Calculated properties

| crystal | symmetry | system | theory | remark | result | expt. |
|---|---|---|---|---|---|---|
| brucite H2MgO2 | P-3m1, #164 | freestanding sheet, 1 layer thick | rVV10 | - | cleavage energy 0.54 J/m2 | - |
| CdS | P63/mmc, #194 | (11-20) face, d_slab = 15.3 Å | vdW-DF-cx | - | ionization potential 6.09 eV | CdS (P63mc): ionisation energy 7.26 eV (photoemission) |
| β-NaFeO2-type MgSiN2 | - | - | HSE06@PBE | - | calculated widest gap near the Fermi level 5.500 eV; calculated gap between filled and empty levels 5.500 eV | band gap 5.6 eV (X-ray emission and absorption) |
| HfSn2S4Se2 | - | neutral Se vacancy (next to 3 Sn) in a sheet, supercell of 27 atoms | vdW-DF-cx | doubtful | electron affinity 5.51 eV | - |
| CuNi3Sn2 | Immm, #71 | (001) face, d_slab = 19.1 Å | GGA-PBEsol | - | work function 4.38 eV | - |
| Si2Ge2H | - | freestanding sheet, Br substituted for the outermost H atoms | GGA-PBE | - | ionization potential 5.17 eV | - |
| NiPt | R-3m | Ir substituting for Pt, 1 in 16 | DFT-LDA | doubtful | net spin moment of the cell 14.04 μB | - |
| pyrite-type CdS2 | Pa-3, #205 | (001) face, d_slab = 9.4 Å | HSE06@PBE | - | ionization potential 5.51 eV | - |
| CuBiSCl2 | Cmcm | (100) surface, 8.0 Å film | HSEsol | - | calculated band gap 1.97 eV | bulk CuBiSCl2 (Cmcm): band gap 1.44 eV (polycrystal, optical transmission) |
| ordered In0.2Ga0.6Al0.2As | Imm2, #44 | - | GGA-PBE | - | volume 25.1 Å³/atom | - |
| PtGe2 | - | (010) slab, thickness ≈ 12 Å, Ti substituted for the outermost Ge | GGA-PBEsol | - | density of states within about 0.2 eV of the Fermi level 0.697 states/eV per atom | - |
| ordered W0.5Mo0.5Se2 | Pmma, #51 | freestanding sheet, N = 2 layers | rev-vdW-DF2 | - | electron affinity 4.13 eV | - |